Computed values

Crystal; Symmetry; Case; Functional; Remark; Result; measured
orthorhombic ordered AuCu₂Mg₀.₅Zn₀.₅; C222; -; r²SCAN; -; "transverse acoustic velocity v_T in polycrystalline form 1.819 km/s; Debye temperature from elastic constants 253.8 K"; -
Li2TaO3; C2/m; neutral Ta vacancy, 36-atom cell, from the pure elements; MACE-MPA-0 (machine-learned potential); -; formation energy E_f -2.93 eV; -
rhombohedral Hf₂InN; R3m; -; r²SCAN; -; average DOS within approximately ±0.4 eV of the Fermi level 0.347 states/eV per atom; -
orthorhombic SrNi₂ZnF₈; Cmmm; (100) surface, 10.2 Å film; PBEsol; -; E_vac − E_CBM 6.37 eV; -
orthorhombic CoTeMoO₆; P2₁2₁2; sheet, 1 layer; rVV10; not the ground state; cleavage energy E_cl 0.57 J/m²; -
Ni3AuC; Pm-3m; Ga substituting for Au, 1 in 8; r²SCAN; doubtful: it includes the strain energy of another functional's geometry; energy of substitution -1.43 eV; -
trigonal TiV₃C₂Ge₂; P3m1; neutral point defect v_V (site 3 of 3), 32-atom cell; r²SCAN; -; average DOS within approximately ±0.4 eV of the Fermi level 0.524 states/eV per atom; -
TaNi2Al; Fm-3m; (110) surface, 8.4 Å film; HSEsol+SOC; -; calculated E_gap 0.00 eV; bulk TaNi2Al (Heusler, Fm-3m): band gap 0 eV (a metal, no gap)
tetragonal GaMoO₄F; P4/nmm; (100) surface, 13.6 Å film; HSE06; -; calculated E_gap 4.59 eV; -
bixbyite In₂O₃; Ia3̄; point defect As_In (site 1 of 2), 1 in 16; HSE06; -; "calculated width of the largest electronic gap close to E_F 1.738 eV; calculated highest occupied to lowest unoccupied eigenvalue gap 1.738 eV"; undoped In2O3 (cubic bixbyite, Ia-3): band gap 2.7 eV (single crystal, photoemission)
rhombohedral TiAl₃; R3̄m; neutral point defect V_Ti, 36-atom cell; r²SCAN; -; average DOS within approximately ±0.4 eV of the Fermi level 0.502 states/eV per atom; -
tetragonal ordered PbS₀.₈Se₀.₂; I4/m; -; PBEsol; -; softest optical mode frequency at q = 0 (negative if unstable) 40.41 cm⁻¹; -
tetragonal TiPt₂Cu; P4/mmm; (110) surface, 9.1 Å film; TM; -; average DOS within approximately ±0.2 eV of the Fermi level 0.399 states/eV per atom; -
Hg3SSe2; Cmc21; -; SOGGA; -; ΔE_f -0.17 eV per atom; -
TaW4S9Te; R3m; neutral Te-on-W antisite (site 1 of 4), 45-atom cell; HSE06; -; average DOS within approximately ±0.4 eV of the Fermi level 0.161 states/eV per atom; -
monoclinic Sc₂Pd₅Au₅; C2/m; point defect Zn_Au (next to 4 Au, 6 Pd and 2 Sc), 1 in 15; HSE12s; -; average DOS within approximately ±0.4 eV of the Fermi level 0.250 states/eV per atom; -